Simulation summary

| crystal | space group | system | functional | remark | highest Γ-point phonon frequency [cm^-1] | measured |
|---|---|---|---|---|---|---|
| CuLuSi | P63mc | (0001) in-plane biaxial strain of +3% | r²SCAN | without LO-TO splitting | 293 | - |
| cubic BAs | F-43m | +3% uniaxial strain along [001], other dimensions held | HSE06 | without LO-TO splitting | 697 | unstrained BAs (zinc blende, F-43m): highest zone-centre phonon = 698 cm⁻¹ (single crystal, 294 K, Raman spectroscopy) |
| CoCuTiW | Pmmm | -1% uniaxial deformation along [001] | PBEsol | without LO-TO splitting | 336 | - |
| β-Ge2Mo | I4/mmm | - | WC | without LO-TO splitting | 273 | - |
| Al6Cu2Pt3Rh | I4mm | - | r²SCAN | without LO-TO splitting | 345 | - |
| Au2Cs2SSe3 | Amm2 | - | r²SCAN | without LO-TO splitting | 310 | - |
| MoP | I41md | - | r²SCAN | without LO-TO splitting | 441 | MoP (P-6m2): highest zone-centre phonon = 409 cm⁻¹ (single crystal, Raman at room temperature) |
| CdRuPdIn | F-43m | - | r²SCAN | without LO-TO splitting | 182 | - |
| Ag2GeHgSe2Te2 | Fmm2 | +3% strain along [100], no Poisson relaxation | PET-MAD-S 1.6 (machine-learned potential) | without LO-TO splitting | 229 | - |
| CdLiNaO2 | C2/m | +2.25% (001) biaxial strain, out-of-plane dimension fixed | r²SCAN | without LO-TO splitting | 545 | - |
| CaAg2SnSe4 | I-4 | - | r²SCAN | without LO-TO splitting | 225 | - |
| Cu2LaO4Sc | P-3m1 | - | MACE-MPA-0+D3(BJ) (machine-learned potential) | without LO-TO splitting | 729 | - |
| KLi2S4Sb | I-42m | - | PBEsol | without LO-TO splitting | 373 | - |
| beta-HgS | F-43m | -1% uniaxial strain along [001] | PET-MAD-S 1.6+D3(BJ) (machine-learned potential) | without LO-TO splitting | 160 | HgS (F-43m): highest zone-centre phonon = 177 cm⁻¹ (film, optical spectra) |
| RhAl3 | Pmmn | - | PET-OMat-S (machine-learned potential) | without LO-TO splitting | 426 | - |
| FeGaSi | F-43m | same cell size and shape as FeGaGe | HSEsol | doubtful: the cells may be in different spin or electronic states, so their differences needn't come from the stated change; without LO-TO splitting | 315 | - |